DFT results

At the the study of a defect in HSE06 (with r2SCAN+rVV10's lattice and size correction) level, O incorporated on the N sublattice in Sr3Co(CN)3 (P63/m, no. 176) shows a defect acceptor ionization energy EA − EV calculated with HSE06 of 1.24 eV, a min(ET − EV, EC − ET) for the deepest defect level in HSE06 of 0.60 eV and a HSE06 donor transition level of the dopant below the conduction-band minimum of 0.60 eV.
At the band alignment in G0W0 (on r2SCAN's bands) level, the (0001) surface of Tl2Zr(BO3)2 (R-3m) shows an E_vac − E_VBM at the G0W0 level of 6.38 eV and an electron affinity χ of the lowest-energy surface from G_0W_0 of 0.89 eV.
At the r²SCAN level, Ta2TeS3 (P3m1, no. 156) shows a cell volume per atom of 22.4 Å³/atom.
According to HSE06, Na2Y(CO3)F3 (Pbca, no. 61) has a computed smallest direct gap of 7.47 eV.
According to r2SCAN+U, Li6Ni9(PO4)8 (P-1, no. 2) has an enthalpy of formation of -2.20 eV per atom.
At the HSE06 level, ZnSO4 (I-4, no. 82) shows a magnetic moment of 0.00 Bohr magnetons per atom.
At the r²SCAN level, the Nb4GaC3(10-12) surface (P63/mmc, no. 194) shows a WF of 3.50 eV.
According to r²SCAN, the (100) surface of TaPd12In3 (Cmmm) has a surface energy per unit area of 1.55 J m-2.
At the r²SCAN level, ZrSnO4 (P2/c, no. 13) shows a self-trapping energy EST for electrons of 0.27 eV, a depth of the electron polaron state below the conduction band minimum of 1.40 eV and an electron self-trapping energy at a metal or metalloid site of 0.27 eV.
According to r2SCAN, against HSE06's band edges, interstitial N in Mg2C3 (Pnnm) has an acceptor level position above Ev of 1.64 eV and a trap depth of the deepest defect level, relative to the nearest band edge of 0.78 eV.
According to an estimate of Ce³⁺'s light (r2SCAN+U ΔSCF and a learned potential's force constants), Ca3Al2O6 (R-3) (remark: in a strongly distorted host) has a predicted Stokes shift ΔS of the Ce³⁺ activator of 0.38 eV and an estimated FWHM of each of the two Ce³⁺ emission bands at 300 K of 265 meV.
According to r2SCAN+rVV10, 3R-NbSe2 (R3m) (remark: the magnetic order is undecided) has a largest atom-resolved magnetic moment of 0.54 μ_B, a volume magnetization μ0M of 0.15 T, a spin polarization ratio at the Fermi energy (absolute value) of 71 % and an E(lowest non-FM order) − E(FM) of 3 meV per magnetic atom.
According to r²SCAN, the NiPdTe(100) surface (P4/nmm, no. 129) (without spin polarization) has a surface energy per unit area of 0.42 J m-2.
At the HSE06 level, RbPt2Se3 (R-3m, no. 166) shows a computed smallest direct gap of 1.68 eV and a computed band-gap energy (incl. SOC) of 1.53 eV.
According to r²SCAN, Ga4Al2O9 (P-3c1, no. 165) has an elongation of the Wulff polyhedron of 1, an ECS flatness of 1.31, a surface energy weighted by Wulff facet area fractions of 1.55 J m-2 and a 5 nm particle formation energy of -2.349 eV per atom.
At the r2SCAN+rVV10 level, Cd5Ga2Se8 (I-4m2, no. 119) shows an E_form of the lowest-energy stoichiometric antisite pair of 0.18 eV.
In experiments on Y2C (R-3m), the volume is 22.71 Å³/atom (diffraction). According to r2SCAN+rVV10, Y2C electride (R-3m, no. 166) has a cell volume per atom of 23.0 Å³/atom.
According to r²SCAN, Sc4Ni2In5 (Pbam) has a modulus of elasticity in shear of 46 GPa and a Young's modulus (Y) of 116 GPa.
According to HSE06, Ag16Hg8Ge7RuS32 (P1, no. 1) has a computed E_gap of 1.34 eV.
At the r²SCAN level, a P interstitial defect in tetragonal V5Si3 shows an interstitial phosphorus binding energy of -1.60 eV, a ΔV_rel(P_i) of 14.9 Å^3 and a Δμ_tot of the cell upon incorporation of a single P atom of 0.00 μ_B.
According to r2SCAN+rVV10, MgCd2TeSe2 (Cmc21, no. 36) has an enthalpy of formation of -0.86 eV per atom.
According to RPBE, the (010) surface of PdGeSb (P21/c) has a WF of 4.44 eV.
According to r²SCAN, the Mg5ZnN4(031) surface (Pmmn, no. 59) (remark: may be polar) has a surface energy per unit area of 1.21 J m-2.
According to r²SCAN, AlAsO4 (Cmmm, no. 65) has a magnetic moment of 0.00 Bohr magnetons per atom.
According to r²SCAN, a neutral O monovacancy in EuMn7O12 (Im-3, no. 204) (O-rich) has a ΔEf of 3.78 eV.
At the r²SCAN level, Fe4CoSiB2 (I4/mcm, no. 140) shows a theoretical density of 7.12 g/cm^3, an energy relative to competing phases of 83 meV/atom, a crystal binding energy relative to isolated atoms of 5.27 eV per atom and a N(EF) of 0.72 per eV per atom.
At the r²SCAN level, Ba2ZnN2 (I4/mmm, no. 139) shows a computed E_gap of 0.73 eV.
According to r2SCAN+rVV10, a neutral Ga monovacancy in Y6GaSe4S (C2/m, no. 12) (Ga-rich) has a ΔEf of 2.57 eV.
At the HSE06 level, Cs2CaTe2 (Ibam, no. 72) shows a computed smallest direct gap of 3.25 eV and a computed band-gap energy (incl. SOC) of 2.88 eV.
According to G₀W₀@r2SCAN (with r2SCAN's spin-orbit coupling added), CaLa2Te4 (I-42d) has a minimum vertical band gap from one-shot GW with spin-orbit coupling of 1.97 eV and a computed direct QP gap minus fundamental QP gap (G_0W_0, SOC included) of 0.00 eV.
According to the study of adsorption in HSE06+D4 (starting from r2SCAN's structures), the (10-11) surface of Ca2Ag12Al5 (R-3m) has an E_ads(S) from HSE06+D4 of -2.48 eV.
According to r²SCAN, a Ni interstitial defect in Zr4N3 (C2/m, no. 12) has an interstitial nickel binding energy of -1.27 eV, a ΔV_rel(Ni_i) of 11.1 Å^3 and a Δμ_tot of the cell upon incorporation of a single Ni atom of 0.00 μ_B.